Calculated properties

compound  space group  case  functional  remark  highest optical phonon frequency at Γ [cm-1]  experiment
Te (tellurium)  P3<sub>1</sub>21  at 2 gigapascals  r²SCAN  without LO-TO splitting  136  Te (trigonal, P3121) at ambient pressure: highest zone-centre phonon = 140 cm⁻¹ (300 K, Raman scattering)
CdHgS<sub>2</sub>  Pmc2<sub>1</sub>  -  r²SCAN  without LO-TO splitting  291  -
bixbyite gallia  -  -  PBEsol  without LO-TO splitting  695  Ga2O3 (beta (monoclinic), C2/m): highest zone-centre phonon = 766.2 cm⁻¹ (single crystal, Raman spectroscopy)
TeO<sub>3</sub> (tellurium(VI) oxide)  Pnna  -  PBEsol  without LO-TO splitting  788  -